DFT results

1. LuAl3O6 (R3), on the lattice of GaAl3O6: PW91 calculated Eg^dir 5.918 eV
2. CdTeMoO6 (P-42_1m): PBE+D3(BJ) calculated Eg^dir 3.204 eV [expt.: band gap = 3.59 eV (tetragonal)]
3. Rb2PdC2 (P-3m1), (0001) plane strained biaxially by -0.75%: PW91 calculated Eg^dir 1.565 eV [expt.: unstrained Rb2PdC2 (P-3m1): smallest direct gap = 2.77 eV (powder, diffuse reflectance)]
4. Cs2SnBr6 (Fm-3m), lattice parameters set to Cs2SnI6 values: HSEsol calculated Eg^dir 2.791 eV
5. B2Nb2SO7 (Cm), (010) plane strained biaxially by -3%: PBE0@PBE calculated Eg^dir 3.199 eV
6. CsGeI2Br (Pmmm), (001) plane strained biaxially by -1%: PBEsol calculated Eg^dir 1.680 eV
7. InAlP2 (P-4m2): GW (G0W0 from PBEsol) calculated Eg^dir 2.456 eV [expt.: Al0.5In0.5P (alloy, F-43m): smallest direct gap = 2.61 eV (film, 6e+17 carriers per cm³, p-type cladding layer in laser structure, photoreflectance)]
8. SrMgS2 (R-3m), +1% strain applied along the [11-20] axis: HSE06@PBE calculated Eg^dir 4.031 eV
9. PbSi5N8 (Pm): GFN1-xTB (tight binding) calculated Eg^dir 2.153 eV
10. GeSi3 (P-4m2): HSE06@PBE calculated Eg^dir 1.161 eV
11. Al4Sb3As (P-43m): r²SCAN+rVV10 calculated Eg^dir 1.250 eV
12. SnSSe, two-dimensional crystal, strained +1.5% along both in-plane axes: HSE06@PBE calculated Eg^dir 2.071 eV
13. Y4Sb2Te3 (P-43m): HSE06 calculated Eg^dir 0.468 eV
14. LN-type ZnSnO3, +1% strain applied along the [11-20] axis: PBE0@PBE calculated Eg^dir 3.762 eV [expt.: unstrained ZnSnO3 (R3c): band gap = 3.4 eV]
15. orthorhombic perovskite PbZrO3 (Pbam): HSE06@PBE calculated Eg^dir 3.839 eV
16. BiF3 (Pnma): HSE06@PBE calculated Eg^dir 5.974 eV
17. paraelectric LiNbO3, (11-20) plane strained biaxially by -2%: HSE06@PBE calculated Eg^dir 4.513 eV [expt.: unstrained LiNbO3 (R3c): smallest direct gap = 4.3 eV (single crystal, 298 K, direct transition)]
18. SnTi2O6 (C2), (001) plane strained biaxially by +1%: B3LYP+D3(BJ)-ATM calculated Eg^dir 5.587 eV
19. CsRbH2 (P4/mmm): GW (G0W0 from PBE) calculated Eg^dir 4.239 eV
20. ilmenite NaSbO3 (R-3), -0.5% biaxial strain in the (0001) plane: PBEsol calculated Eg^dir 3.004 eV [expt.: unstrained NaSbO3 (ilmenite, R-3): band gap = 3.6 eV]
21. SrCaPt3O8 (R3m), -2.4% uniaxial strain along [11-20], other dimensions held: PBE calculated Eg^dir 0.983 eV
22. InGa2P3 (P3m1): PBEsol+D3(BJ) calculated Eg^dir 1.089 eV
23. Mg2CaHgO4 (R3m): PBEsol calculated Eg^dir 1.300 eV
24. BiSbSeTe2 (R3m), +1.5% biaxial strain in the (0001) plane: HSE06 (remark: doubtful: the gap is so narrow that the bands may be crossed or inverted) calculated Eg^dir 0.079 eV